Simulation summary

SnZnSe₂ [R3m] was studied in optB86b-vdW, where its effective mass of electrons equals 0.35 m0.
RhNiCu [I4mm] (+1% isotropic strain within the (001) plane) was studied in PBE, where its net magnetization equals 0.46 μ_B/atom.
ZrO2 [P42/nmc] (-2% uniaxial strain along [110]) was studied in LDA, where its calculated smallest valence-to-conduction band gap at the same k-point equals 4.003 eV. As measured, ZrO2 (tetragonal, P42/nmc) has a smallest direct gap of 5.87 eV (film, nanostructure, 5 nm layers in Al2O3 nanolaminate, Al2O3 absorption subtracted, optical transmission and reflection).
AuSbS2 [R3m] was studied in vdW-DF (remark: doubtful), where its directional harmonic mean hole mass ⟨1/mh*⟩⁻¹ equals 0.178 m0.
Within HSE06, a 2D sheet of Ti₂S₃Se (at the lattice parameters of Hf₂S₃Se) (remark: doubtful: the cells may differ in a second way, such as a distortion that only some of them made, so their differences needn't come from the stated change) is found to have a CBM depth below vacuum of 5.28 eV.
Within HSE06, In4PAs3 [P-4m2] is found to have a calculated VBM–CBM gap of 0.43 eV.
Within r2SCAN, thortveitite-type In₂Ge₂O₇ [C2/m] (P = 1.5 GPa) is found to have a cell volume per atom of 12.9 Å³ per atom. When In2Ge2O7 (C2/m) at ambient pressure is measured, the volume is 12.73 Å³/atom (300 K, diffraction).
NbS₂Cl₂ [C2/m] (-3.6% [001] uniaxial strain, lateral dimensions fixed) was studied in WC (remark: doubtful), where its effective mass of electrons equals 0.85 m0.
InS [P6₃/mmc] (at the lattice parameters of InSe) was studied in PET-OMat-S+D3(BJ) (machine-learned potential), where its elastic stiffness constant C44 equals 6.67 GPa.
Within LDA, NiAs-type MoN [P63/mmc] (+3% uniaxial strain along [11-20]) is found to have a DOS near EF (about ±0.2 eV) of 0.475 states/eV per atom and an average Fermi velocity of 6.782 10⁵ m/s.
Within PBEsol, Li2BaTa2O7 [I4/mmm] (-0.75% uniaxial strain along [110]) is found to have a calculated VBM–CBM gap of 2.15 eV.
W2SSe3 [P3m1] was studied in PBE+D3(BJ) (remark: without LO-TO splitting), where its highest optical phonon frequency at Γ equals 412 cm⁻¹.
CuAlW₂O₈ [P2] was studied in PBEsol, where its ⟨d⟩ from the Al site to its 6 NNs equals 1.925 Å.
Within PBE, BiFeO₃ [R3c] (+0.5% isotropic strain within the (0001) plane) (remark: not the ground state) is found to have a net magnetization of 0.81 μ_B/atom. Experimentally, BiFeO3 (perovskite) has a saturation moment per atom of 0.01 μB (in a saturating field, 5 K, weak ferromagnetism of canted antiferromagnet, epitaxial film, SQUID magnetometry).
Ba₃Fe₂TiO₈ [Ama2] was studied in r2SCAN, where its net magnetization equals 0.00 μ_B/atom.
Sn₂Ge₂SeSTe₂ [Pm] (+1.5% isotropic strain within the (001) plane) was studied in r2SCAN+rVV10, where its cell volume per atom equals 27.6 Å³ per atom.